Q: What does HSE give for TiSSe (space group No. 164) (on the lattice of HfSSe)?
A: The calculated band gap is 0.39 eV.

Q: What does GGA-PBE give for AlMn2Nb (space group No. 225) (-0.5% biaxial strain in the (001) plane)?
A: The calculated band gap is 0.00 eV.

Q: What does HSE06@PBE give for Ga5InP6 (space group No. 8)?
A: The calculated band gap is 2.15 eV.

Task: estimate the r²SCAN result for ordered CdSe0.25Te0.75 (space group No. 115).
Answer: calculated band gap 1.02 eV

Task: estimate the GGA-PBE result for Na2TiWO6 (space group R3).
Answer: calculated band gap 2.25 eV

Q: What does GGA-PBE give for CdZn5O6 (space group Pmm2) (+2.4% biaxial strain in the (001) plane, other dimensions held)?
A: The calculated band gap is 0.30 eV.

Q: What does GGA-PBE give for Ga3Sb2As (space group No. 156) (+1.5% biaxial strain in the (0001) plane)?
A: The calculated band gap is 0.00 eV.

Q: What does GGA-PBEsol give for hcp Fe (space group No. 194) (+1% biaxial strain in the (0001) plane)?
A: The calculated band gap is 0.00 eV.
Experimentally, unstrained Fe (Im-3m) has a band gap of 0 eV (a metal, no gap).

Q: What does HSE06@PBE give for WMoTe4 (space group P-6m2) (-1.6% biaxial strain in the (0001) plane)?
A: The calculated band gap is 1.05 eV.

Task: estimate the r²SCAN result for ordered Ba0.5Ca0.5NbO3 (space group No. 123) (+5.4% shear strain between [001] and [110]).
Answer: calculated band gap 0.00 eV

Task: estimate the r²SCAN result for ordered Ba0.5Ca0.5Hf0.5Zr0.5O3 (space group No. 47) (on the lattice of BaPbHfZrO6).
Answer: calculated band gap 3.94 eV

Task: estimate the r²SCAN result for CdPr3C (space group No. 221) (on the lattice of Pr3AlC).
Answer: calculated band gap 0.00 eV

Task: estimate the r²SCAN result for AlGaIn4As6 (space group No. 8) (at 1 GPa).
Answer: calculated band gap 0.55 eV

Task: estimate the r²SCAN+D3(BJ) result for an isolated sheet of Sb2SeTe2.
Answer: calculated band gap 0.97 eV

Q: What does PW91 give for Al5CuMoW (space group No. 123) (+1.6% biaxial strain in the (001) plane, other dimensions held)?
A: The calculated band gap is 0.00 eV.

Q: What does WC give for MgBr2 (space group P-3m1) (on the lattice of MgCl2)?
A: The calculated band gap is 4.61 eV.

Task: estimate the GGA-PBEsol result for NiFeMn (space group No. 44) (-2.4% biaxial strain in the (001) plane) (remark: doubtful).
Answer: calculated band gap 0.00 eV

Task: estimate the GGA-PBEsol result for Al8NiLa2 (space group No. 123) (+2.25% shear strain between [001] and [110]).
Answer: calculated band gap 0.00 eV

Task: estimate the LDA result for TiSiN2O (space group No. 9) (+1.2% biaxial strain in the (001) plane).
Answer: calculated band gap 2.43 eV

Q: What does HSE06@PBE give for InGa2P3 (space group I-4m2) (-3.6% uniaxial strain along [100])?
A: The calculated band gap is 1.82 eV.

Task: estimate the GLLB-SC result for cubic SrTiO3 (space group Pm-3m).
Answer: calculated band gap 3.97 eV
As measured, it has a band gap of 3.2 eV (298 K).

Task: estimate the LAK result for Al2Ta3Ti3C4 (space group No. 164).
Answer: calculated band gap 0.00 eV

Q: What does LDA give for TiSO5 (space group Pnma)?
A: The calculated band gap is 2.10 eV.

Task: estimate the HSE06@PBE result for CdIn2Se4 (space group I-42m) (+1.2% biaxial strain in the (001) plane).
Answer: calculated band gap 1.47 eV
In the lab, unstrained CdIn2Se4 (α, P-42m) shows a band gap of 1.55 eV (indirect, photoconductivity).